{"compound": "Al4PAs2Sb", "space_group": "I-42m", "system": "+2% strain applied along the [100] axis", "method": "r2SCAN", "energy relative to the unstrained cell [meV/atom]": 2.364, "uniaxial stress, positive in tension [GPa]": 1.632}
{"compound": "CsNaLiTaS4", "space_group": "I-4", "system": "at 3 GPa", "method": "PBEsol", "volume [Å³ per atom]": 24}
{"compound": "NaIrS2", "space_group": "P-3m1", "method": "GAM", "lowest optical phonon at the zone centre (negative if imaginary) [cm⁻¹]": 98.02, "mean electronic relative permittivity": 8.838, "long-wavelength refractive index (mean over directions)": 2.973}
{"compound": "CdHgSn2S2", "space_group": "Pm", "method": "PBEsol", "volume [Å³ per atom]": 25}
{"compound": "InGa3N4", "space_group": "R3m", "method": "HSE06", "theoretical band gap [eV]": 1.8, "measured": "InGa3N4 (alloy, P63mc): band gap 2.55 eV (film, 105 nm, 295 K, optical transmission)"}
{"compound": "Pt3P2", "space_group": "P-4m2", "method": "HSE06", "theoretical band gap [eV]": 0.0}
{"compound": "CsCdP", "space_group": "P63/mmc", "method": "HSE06", "remark": "without LO-TO splitting", "top optical phonon [cm⁻¹]": 266}
{"compound": "NbAgCo3Ni", "space_group": "R3m", "system": "+1.5% biaxial strain in the (0001) plane", "method": "r2SCAN", "lowest optical phonon at the zone centre (negative if imaginary) [cm⁻¹]": 115.8}
{"compound": "Ir2Rh", "space_group": "Immm", "method": "r2SCAN+SOC", "volume [Å³ per atom]": 14}
{"compound": "V4ZnGeC2", "space_group": "P-6m2", "method": "HSEsol", "density of states within about 0.2 eV of the Fermi level [states/eV per atom]": 0.413}
{"compound": "GaBrCl2", "space_group": "P1", "system": "on the lattice of InBrCl2", "method": "PET-OMAD-S+D3(BJ) (machine-learned potential)", "lowest optical phonon at the zone centre (negative if imaginary) [cm⁻¹]": 61.03}
{"compound": "Hf2S2SeTe", "space_group": "P3m1", "method": "vdW-DF3-opt1", "density of states within about 0.2 eV of the Fermi level [states/eV per atom]": 0.241}
{"compound": "GaAl2As3", "space_group": "Imm2", "system": "4 GPa", "method": "r2SCAN", "longest distance from Al to its first shell of neighbours [Å]": 2.418, "change in volume [%]": -4.695}
{"compound": "Al4SbBi3", "space_group": "P-43m", "method": "TASK", "mean electron mass [electron masses]": 0.06}
{"compound": "InGaAl3As5", "space_group": "R3m", "method": "r2SCAN", "hole mass (harmonic mean over directions) [m_e]": 0.233}
{"compound": "In2Al2P3Sb", "space_group": "R3m", "system": "(11-20)-plane biaxial strain: -1%", "method": "HSE06", "lowest optical phonon at the zone centre (negative if imaginary) [cm⁻¹]": 44.33}
{"compound": "Pd5Sn", "space_group": "C2", "system": "with the lattice vectors of Ag5Sn", "method": "r2SCAN", "density of states within about 0.2 eV of the Fermi level [states/eV per atom]": 0.713}
{"compound": "Au4PdIn", "space_group": "C2/m", "method": "HSE06", "theoretical band gap [eV]": 0.0}
{"compound": "Hg4ZnSSe4", "space_group": "R3m", "system": "with the lattice vectors of Cd4ZnSSe4", "method": "MACE-MPA-0 (machine-learned potential)", "remark": "without LO-TO splitting", "top optical phonon [cm⁻¹]": 245}
{"compound": "Co4HfV3", "space_group": "Im-3m", "method": "HSE06", "energy of mixing from CoV and CoHf in the Pm-3m structure [meV/atom]": 43.59, "Poisson's ratio (Hill average)": 0.242, "longitudinal speed of sound in a polycrystal [km/s]": 5.768, "transverse speed of sound in a polycrystal [km/s]": 3.366, "elastic Debye temperature [K]": 467.6}
{"compound": "Ba3Ta2O8", "space_group": "R-3m", "method": "r2SCAN+D3(BJ)-ATM", "remark": "doubtful: it includes the strain energy of another functional's geometry", "energy of formation [eV per atom]": -3.3}
{"compound": "Al3GaS6", "space_group": "P1", "method": "r2SCAN", "volume [Å³ per atom]": 22}
{"compound": "Ir2NiPt2", "space_group": "R-3m", "method": "PET-OMat-S (machine-learned potential)", "bulk modulus [GPa]": 263}
{"compound": "Hg5S2Se3", "space_group": "Imm2", "method": "r2SCAN", "volume [Å³ per atom]": 28}